We ran r²SCAN on Sr2MnGe2OS6 (space group P-421m) and found that its mean atomic volume is 23.6 Å³ per atom. As measured, it has a volume of 23.42 Å³/atom (293 K, diffraction). We ran r²SCAN on NbCoAs (space group Pnma) and found that its mean atomic volume is 13.9 Å³ per atom. When a random substitutional alloy of Fe$_{0.75}$Cd$_{0.25}$Pt (space group P4/mmm) is calculated with r²SCAN, the mean atomic volume is 14.8 Å³ per atom. We ran r2SCAN+U on WO(PO$_{4}$) (space group Pna2$_{1}$) and found that its mean atomic volume is 14.0 Å³ per atom. Measurements on it find a volume of 13.67 Å³/atom (diffraction). When a random substitutional alloy of MgVAlO$_{4}$ (space group I4$_{1}$/amd) is calculated with r2SCAN+U, the mean atomic volume is 10.1 Å³ per atom. When a random substitutional alloy of Ni$_{0.5}$Fe$_{0.5}$Al (space group Pm$\bar{3}$m) is calculated with r²SCAN, the mean atomic volume is 12.0 Å³ per atom. We ran r2SCAN+rVV10 on wurtzite CdSe (space group P63mc) and found that its mean atomic volume is 28.4 Å³ per atom. In the lab, CdSe (P63mc) shows a volume of 28.05 Å³/atom (diffraction). When LaAgAl (space group Pnma) is calculated with r²SCAN, the mean atomic volume is 23.8 Å³ per atom. When stannite Cu$_{2}$CdSnTe$_{4}$ is calculated with r2SCAN+rVV10, the mean atomic volume is 29.7 Å³ per atom. When a random substitutional alloy of B$_{0.75}$Al$_{0.25}$N (space group P6$_{3}$/mmc) is calculated with r2SCAN+rVV10 (remark: The cell didn't keep the structure that is given, since its atoms moved up to 1.1 Å from their sites, so its values are those of a distorted form), the mean atomic volume is 9.3 Å³ per atom. We ran r²SCAN on Ba$_{2}$WO$_{5}$ (space group Pnma) and found that its mean atomic volume is 15.3 Å³ per atom. When a random substitutional alloy of Cd$_{0.5}$Mg$_{0.5}$SiAs$_{2}$ (space group I$\bar{4}$2d) is calculated with r²SCAN, the mean atomic volume is 23.7 Å³ per atom. When a random alloy of LaV0.25Y0.75O3 (space group P21/c) is calculated with r2SCAN+U, the mean atomic volume is 14.5 Å³ per atom. We ran r²SCAN on Te$_{2}$O$_{5}$ (space group P2$_{1}$) and found that its mean atomic volume is 14.2 Å³ per atom. When Te2O5 (P21) is measured, the volume is 13.85 Å³/atom (diffraction). When a random substitutional alloy of (Y$_{0.75}$In$_{0.25}$)$_{2}$O$_{3}$ (space group Ia$\bar{3}$) is calculated with r²SCAN, the mean atomic volume is 14.5 Å³ per atom. We ran r²SCAN on a random substitutional alloy of Y$_{0.25}$La$_{0.75}$B$_{4}$ (space group P4/mbm) and found that its mean atomic volume is 11.0 Å³ per atom. We ran r2SCAN+rVV10 on MnSnS$_{4}$ (space group P2/m) and found that its mean atomic volume is 21.1 Å³ per atom. We ran r²SCAN on SmNiO$_{3}$ (space group Pnma) and found that its mean atomic volume is 10.8 Å³ per atom. Measurements on SmNiO3 (Pnma) find a volume of 10.96 Å³/atom (diffraction). When Mn$_{3}$Sb$_{4}$(N$_{2}$H$_{4}$)$_{2}$(OH)$_{2}$S$_{8}$ (space group P$\bar{1}$) is calculated with r2SCAN+rVV10, the mean atomic volume is 14.8 Å³ per atom. When a random alloy of Ni0.25Cu0.75Nb2O6 (space group Pbcn) is calculated with r2SCAN+U, the mean atomic volume is 11.3 Å³ per atom. We ran r²SCAN on a random substitutional alloy of YPd$_{0.762}$Ni$_{0.238}$Al (space group P$\bar{6}$2m) and found that its mean atomic volume is 19.4 Å³ per atom. When a random alloy of SrON (space group I4/mmm) is calculated with r²SCAN, the mean atomic volume is 15.0 Å³ per atom. When a random substitutional alloy of InGaSe (50% In) (space group R3m) is calculated with r2SCAN+rVV10, the mean atomic volume is 27.0 Å³ per atom. We ran r²SCAN on La$_{3}$MnFeS$_{7}$ (space group P6$_{3}$) and found that its mean atomic volume is 22.9 Å³ per atom. We ran r2SCAN+rVV10 on a random substitutional alloy of B$_{0.967}$V$_{0.033}$N (space group P6$_{3}$/mmc) (remark: The cell didn't keep the structure that is given, since its atoms moved up to 1.1 Å from their sites, so its values are those of a distorted form) and found that its mean atomic volume is 9.0 Å³ per atom. We ran r²SCAN on a random substitutional alloy of Pd$_{0.25}$Rh$_{0.75}$Te (space group P6$_{3}$/mmc) and found that its mean atomic volume is 20.4 Å³ per atom. We ran r2SCAN+rVV10 on AsTeAt (space group P3m1) and found that its mean atomic volume is 33.0 Å³ per atom. We ran r²SCAN on Sc$_{4}$C$_{3}$ (space group I$\bar{4}$3d) and found that its mean atomic volume is 13.3 Å³ per atom. We ran r²SCAN on Sc$_{2}$CrC$_{3}$ (space group Pbam) and found that its mean atomic volume is 11.1 Å³ per atom. Experimentally, it has a volume of 11.17 Å³/atom (diffraction). We ran r2SCAN+rVV10 on a random substitutional alloy of Pb$_{0.364}$Mg$_{0.636}$S (space group Fm$\bar{3}$m) and found that its mean atomic volume is 20.9 Å³ per atom. We ran r²SCAN on a random substitutional alloy of GaPAs (25.5% As) (space group F$\bar{4}$3m) and found that its mean atomic volume is 20.9 Å³ per atom. We ran r²SCAN on ScGa7N8 (space group Cm) and found that its mean atomic volume is 11.7 Å³ per atom.